[r2SCAN] trippkeite (copper(II) metaarsenite), 300 K: median free path ℓ of the phonons that carry heat = 3.5 nm, thermal-conductivity-weighted median phonon group velocity = 2.3 km s⁻¹, median lifetime of the phonons responsible for heat conduction = 1.3 ps
[r2SCAN] manganese tetraboride (Pnnm, No. 58): rms vibrational amplitude of manganese along a single axis at T = 0 K = 0.032 angstrom, rms vibrational amplitude of boron along a single axis at T = 0 K = 0.052 angstrom
[r2SCAN] ZnMoN2 (P6_3mc, No. 186), 300 K: phonon thermal conductivity = 21 W m-1 K-1, lattice thermal conductivity κ_l in the absence of isotopic disorder = 22 W m-1 K-1, lattice contribution to the thermal conductivity with 100 nm grains = 14 W m-1 K-1, phonon thermal diffusivity = 7.3 mm²/s, constant-volume heat capacity = 2.85 MJ/(m³ K), anharmonic phonon linewidth as a percentage of phonon frequency (weighted by heat capacity) = 1.2
[r2SCAN + spin-orbit coupling] sillenite bismuth silicon oxide, positive charge carriers (holes): thermoelectric power at 300 K and a carrier density of 1e+18 cm⁻³ = 634 μV K⁻¹, thermoelectric power at 300 K and a carrier density of 1e+19 cm⁻³ = 436 μV K⁻¹, thermoelectric power at 300 K and a carrier density of 1e+20 cm⁻³ = 243 μV K⁻¹, thermoelectric power at 300 K and a carrier density of 1e+21 cm⁻³ = 84 μV K⁻¹
[r2SCAN+U] TiTa3O6 (R-3, No. 148): static dielectric constant κ = 21.1
[r2SCAN+U + spin-orbit coupling] Li2NiO3 (C2/m, No. 12), electrons in the conduction band: thermoelectric power at 600 K and a carrier density of 1e+18 cm⁻³ = -765 μV K⁻¹, thermoelectric power at 600 K and a carrier density of 1e+19 cm⁻³ = -567 μV K⁻¹, thermoelectric power at 600 K and a carrier density of 1e+20 cm⁻³ = -372 μV K⁻¹, thermoelectric power at 600 K and a carrier density of 1e+21 cm⁻³ = -196 μV K⁻¹
[r2SCAN + spin-orbit coupling] LuN (Fm-3m), electrons (remark: The undoped crystal's own electrons and holes change the coefficient by 10 μV/K or more up to 10¹⁸ per cm³ at 300 K, up to 10¹⁹ at 600 K and up to 10²⁰ at 900 K, and the second set's often at heavier doping and lower temperature too. Those values hang on the gap, and on giving electrons and holes the same relaxation time. r2SCAN usually makes a gap too narrow): maximum power factor per unit relaxation time (PF/τ) at 300 K = 8.5 ×10¹⁰ W/(m K² s), maximum power factor per unit relaxation time (PF/τ) at 600 K = 22 ×10¹⁰ W/(m K² s), maximum power factor per unit relaxation time (PF/τ) at 900 K = 39 ×10¹⁰ W/(m K² s)
[r2SCAN] magnesium dimolybdate (P2_1, No. 4): mean atomic volume = 15.9 A^3/atom [expt.: MgMo2O7 (P21/c): volume 15.68 Å³/atom (diffraction)]
[HSE06 + spin-orbit coupling] Ta3O7F (Cmmm, No. 65), electrons in the conduction band: thermoelectric power at 900 K and a carrier density of 1e+18 cm⁻³ = -670 μV K⁻¹, thermoelectric power at 900 K and a carrier density of 1e+19 cm⁻³ = -472 μV K⁻¹, thermoelectric power at 900 K and a carrier density of 1e+20 cm⁻³ = -277 μV K⁻¹, thermoelectric power at 900 K and a carrier density of 1e+21 cm⁻³ = -102 μV K⁻¹
[r2SCAN+U] samarium chromate(V) (I4_122, No. 98): avg. on-site spring constant k of Sm = 206 N/m, avg. on-site spring constant k of Cr = 729 N/m, avg. on-site spring constant k of O = 226 N/m
[r2SCAN + spin-orbit coupling] CaYCuS3 (Cmcm): intrinsic S at T = 900 K (DOS scattering model) = -792 μV K⁻¹
[r2SCAN+rVV10] NiAs-type scandium monotelluride (P6_3/mmc, No. 194): vibrational free energy at 50 K = 27 meV per atom, vibrational free energy at 100 K = 22 meV per atom, vibrational free energy at 200 K = 1 meV per atom, vibrational free energy at 298 K = -32 meV per atom, vibrational free energy at 600 K = -176 meV per atom, vibrational free energy at 1000 K = -426 meV per atom